First-principles data

* SSb2SeTe (R3m, no. 160), (0001) plane strained biaxially by -0.75%: r2SCAN+rVV10 calculated smallest direct gap 0.569 eV
* HfZrTi2S8 (hafnium zirconium titanium sulfide) (Pm, no. 6), (001)-plane biaxial strain: -3.6%, cell clamped out of plane: GFN1-xTB (tight binding) (remark: doubtful: it relaxed to a cell whose proportions differ from the given one's by over 8%) calculated smallest direct gap 0.294 eV
* HfWO5 (hafnium tungsten oxide) (Pmn21, no. 31), (010) plane strained biaxially by +1%: RPBE calculated smallest direct gap 0.902 eV
* KPb2AsF2 (P-6m2), at 2 GPa: HSE06@PBE calculated smallest direct gap 1.672 eV
* WSeTe (P3m1): HSE06 calculated smallest direct gap 1.072 eV
* BiGaS3 (bismuth gallium sulfide) (R3c, no. 161), at 0.5 GPa: PBE0@PBE calculated smallest direct gap 2.251 eV
* CdZnSeTe (P3m1): HSEsol calculated smallest direct gap 1.383 eV
* ZrSnS4 (zirconium tin sulfide) (P-3m1, no. 164): GW (G₀W₀@PBE) calculated smallest direct gap 2.378 eV
* BrCaCl (P2/m, no. 10), (001) plane strained biaxially by +2.4%: rSCAN calculated smallest direct gap 5.377 eV
* ilmenite-type GeO3Zn (R-3, no. 148): PBE+U calculated smallest direct gap 2.129 eV
* SrAl2ZrO6 (P4/mmm): TPSS calculated smallest direct gap 2.478 eV
* YTaO4 (yttrium tantalum oxide) (P-4m2, no. 115): GW (G₀W₀@PBE) calculated smallest direct gap 4.230 eV; vs experiment: YTaO4 (C2/c): optical gap = 5.0 eV (single crystal, absorption edge from Tauc plots of polarized transmittance)
* V2O5 (vanadium oxide), nanosheet, uniaxial strain ε_xx = -1.5%, x ∥ shortest lattice vector: HSE06 calculated smallest direct gap 3.975 eV
* S7SeZn8 (Pm, no. 6): HSE06@PBE calculated smallest direct gap 2.865 eV
* Hg3SSeTe (P3m1, no. 156), (0001) plane strained biaxially by +1.6%: PBE0 (remark: doubtful: the k-mesh, or the interpolation on it, may be too coarse) calculated smallest direct gap 0.659 eV
* α-cristobalite SiO2 (P41212): GGA-PBE calculated smallest direct gap 5.504 eV; vs experiment: SiO2 (P42/mnm): optical gap = 8.75 eV (single crystal, 290 K, optical absorption threshold)
* O4SiSn (C2, no. 5), (010) plane strained biaxially by +3%: HSE06@PBE calculated smallest direct gap 4.966 eV
* 4H-CSi, relaxed at 12 GPa from form 1 of P63mc: GGA-PBE calculated smallest direct gap 3.372 eV; vs experiment: CSi (cubic, F-43m) at ambient pressure: smallest direct gap = 6.0 eV (300 K)
* NaAlH4 (I41/a), -4.5% biaxial strain in the (001) plane, other dimensions held: GW (G₀W₀@PBE) calculated smallest direct gap 6.922 eV
* PbBF4I (F-43m): HSE06 calculated smallest direct gap 3.736 eV
* BiSb2ScSe6, nanosheet: HSE06 calculated smallest direct gap 1.906 eV
* ZnCd5Te6 (zinc cadmium telluride) (P31m, no. 157), (0001)-plane biaxial strain: +2%, cell clamped out of plane: WC calculated smallest direct gap 0.748 eV
* GeO4Si (I-4, no. 82), -3% uniaxial strain parallel to [100]: GGA-PBEsol calculated smallest direct gap 4.680 eV
* Al3As2P (P3m1, no. 156), +3% [11-20]/[0001] shear strain: GW (G₀W₀@PBE) calculated smallest direct gap 2.601 eV